DFT results

| formula | symmetry | case | theory | remark | result | lab value |
|---|---|---|---|---|---|---|
| InLa$_5$Se$_4$ | I4/m, No. 87 | - | DFT (r2SCAN) | - | volume per atom 30.0 A^3/atom | - |
| anorpiment (As2S3) | P-1 | at 0.5 GPa | r2SCAN+D3(BJ) | - | m$_h$* (harmonic average over directions) 1.265 m_e; median energy of optical excitations 5.317 eV | - |
| U₂RuGa₈ | P4/mmm, no. 123 | +2.4% [001] uniaxial strain, lateral dimensions fixed | DFT (r2SCAN) | not the ground state | DOS within ~0.4 eV of E$_F$ 0.524 states/eV per atom; spin polarisation in the vicinity of the Fermi level 19.47 % | - |
| B8 BeTe | - | at 20 GPa | GFN1-xTB (tight binding) | - | volume per atom 15.3 A^3/atom | - |
| Sb$_3$Ga$_4$P$_6$As | R3m, No. 160 | - | DFT (PBEsol) | - | DOS within ~0.4 eV of E$_F$ 0.341 states/eV per atom | - |
| NbHf$_3$Se$_8$ | P$\bar{6}$m2, No. 187 | - | rev-vdW-DF2 | - | E$_f$ -1.09 eV/atom | - |
| Sn | Pm-3m | - | GFN1-xTB (tight binding) | - | volume per atom 24.4 A^3/atom | Sn (I41/amd): volume 27.06 Å³/atom (298 K, diffraction) |
| Zn$_6$Mg$_2$S$_5$Se$_3$ | P3m1, No. 156 | - | DFT (PBEsol) | - | volume per atom 21.2 A^3/atom | - |